Simulation summary

LDA gives B2 IrAl (Pm3̄m, #221) (-0.75% biaxial strain in the (111) plane) (remark: doubtful) an average v_F of 4.358 10⁵ m/s. r²SCAN predicts that Fe₂Pd₆Au (Fmmm, #69) (spins alternating (110) planes) (remark: doubtful: it includes the strain energy of another functional's geometry) has an energy difference E − E(FM start) of 67.14 meV per Fe atom. r²SCAN predicts that HgZn₆Te₇ (R3m, #160) has a mean atomic volume of 29.5 A^3/atom. rev-vdW-DF2 predicts that Bi4S3Te3 (Cm) (remark: doubtful: it relaxed to a cell whose proportions differ from the given one's by over 8%) has a hole effective mass (harmonic mean over directions) of 0.719 m0. GGA-PBEsol predicts that CsNaOsO₄ (I4̄, #82) (+2% uniaxial strain along [001], other dimensions held) has a strain energy per atom of 0.351 meV per atom and a uniaxial tensile stress (negative in compression) of 0.476 GPa. PET-OMAD-S (machine-learned potential) gives V₂P (I4/mcm, #140) a mean atomic volume of 12.1 A^3/atom. MACE-MPA-0 (machine-learned potential) predicts that FePdNi (I4mm, #107) has a minimum optical phonon frequency ω_min at the Γ point (imaginary modes negative) of 127.7 cm^-1. r²SCAN gives W₄C₃ (R3̄m, #166) a volumetric mass density of 16.14 g/cm^3, a mean nearest-neighbour distance of 2.135 Å, an a-axis lattice constant of 3.071 Å, a c of 29.14 Å and a d_avg (W site to first-shell neighbours) of 2.160 Å. MACE-MPA-0 (machine-learned potential) predicts that PbCdSe₂ (P3m1, #156) has a mean atomic volume of 34.9 A^3/atom. r²SCAN gives Li₂Lu₂Pd₂SiGe (R3m, #160) an a-axis lattice constant of 4.501 Å, a c of 22.04 Å, a volumetric mass density of 8.726 g/cm^3 and a mean nearest-neighbour distance of 2.730 Å. PBEsol+DMFT gives V3B4 (Immm) (-1.5% uniaxial strain along [001]) a maximum PM-phase persistent d-shell moment of 0.129 μB, an instantaneous d-shell moment (maximum over sites) of 1.760 μB and a m*/m_band of 1.178. HSE06+D3 gives t-Se (remark: doubtful: two programs disagree under rev-vdW-DF2) an a-axis lattice constant of 4.580 Å. In experiments on Se (P3121), a = 4.366, c = 4.954 Å (γ, A8, 298 K). MACE-MPA-0 (machine-learned potential) gives Ti₂FeNi₉ (P4/mmm, #123) an elastic stiffness constant C44 of 124.6 GPa, a Hill-averaged Poisson ratio of 0.290, a polycrystalline longitudinal sound velocity of 6.413 km s⁻¹, a shear sound speed (polycrystalline) of 3.489 km s⁻¹ and a Θ_D (elastic) of 511.8 K. MS-PBEl gives FeNiF₆ (R3̄, #148) a mean atomic volume of 12.8 A^3/atom. PET-OMat-S (machine-learned potential) gives InGaAl3Sb5 (R3m) (+3% biaxial strain in the (0001) plane) a mean atomic volume of 32.8 A^3/atom. r²SCAN predicts that Ca₂MnS₃ (C2/m, #12) has an effective mass of electrons of 0.53 m0. revPBE0 predicts that GeGaBiSe (P3m1, #156) (on the lattice of GeGaSbSe) has a computed direct gap E_g,dir of 0.945 eV. HSE predicts that MgSbAlTe₄ (I4̄, #82) has a formation enthalpy of -0.42 eV per atom. HSE gives CaSnF6 (Fm-3m) a computed direct gap E_g,dir of 8.006 eV. GGA-PBEsol predicts that Sr₂TeSeV₄O₁₆ (C2/m, #12) (+1.5% uniaxial strain along [100]) has a strain energy per atom of 0.391 meV per atom and a uniaxial tensile stress (negative in compression) of 0.824 GPa. SevenNet-0 (machine-learned potential) predicts that Ir5Ni3 (Cmmm) has a minimum optical phonon frequency ω_min at the Γ point (imaginary modes negative) of 52.14 cm^-1. r²SCAN predicts that MgScRhPt (P4₂/mmc, #131) has a mean atomic volume of 16.0 A^3/atom. r²SCAN gives Cs₂TcF₆ (P3̄m1, #164) a mean atomic volume of 18.6 A^3/atom. Measurements on it find a volume of 18.66 Å³/atom (200 K, diffraction). rVV10 predicts that C2H6Hg2O6S2 (C2/c) (at 6 GPa) has an effective mass of electrons of 0.69 m0. GGA-PBEsol predicts that Na₂HCl (P4/mmm, #123) has a mean atomic volume of 19.3 A^3/atom. GGA-PBEsol gives ThNF (R3̄m, #166) a computed band gap of 2.19 eV. Measurements on it find a band gap of 3.0 eV (approximate experimental value). r²SCAN predicts that Ti₂Ag (I4/mmm, #139) (+1.5% uniaxial strain along [100]) has a DOS within ~0.2 eV of E_F of 0.525 states/eV per atom, an average v_F of 3.944 10⁵ m/s, a strain energy per atom of 1.191 meV per atom and a uniaxial tensile stress (negative in compression) of 1.807 GPa. r²SCAN gives La₃NbO₇ (Pnma, #62) a mean atomic volume of 15.1 A^3/atom. In the lab, it shows a volume of 14.94 Å³/atom (diffraction). PBEsol+DMFT gives Rh₃Li₂ (R3̄m, #166) a maximum PM-phase persistent d-shell moment of 0.151 μB, an instantaneous d-shell moment (maximum over sites) of 1.297 μB and a m*/m_band of 1.228. HSEsol gives Nb₃AlN₂ (P6₃/mmc, #194) a minimum optical phonon frequency ω_min at the Γ point (imaginary modes negative) of 60.54 cm^-1. r2SCAN+rVV10 gives C₂Cl₄N₃P (Cmcm, #63) (-3% uniaxial strain along [001]) (remark: doubtful) an effective mass of electrons of 3.27 m0. r²SCAN gives Ga₅N₄P (I4̄m2, #119) (+0.5% biaxial strain in the (001) plane) an a-axis lattice constant of 3.351 Å, a c of 23.11 Å, a volumetric mass density of 5.573 g/cm^3, a mean nearest-neighbour distance of 2.013 Å, a shortest bond length from P to its first coordination sphere of 2.255 Å and a longest P–neighbour distance in the first coordination sphere of 2.255 Å.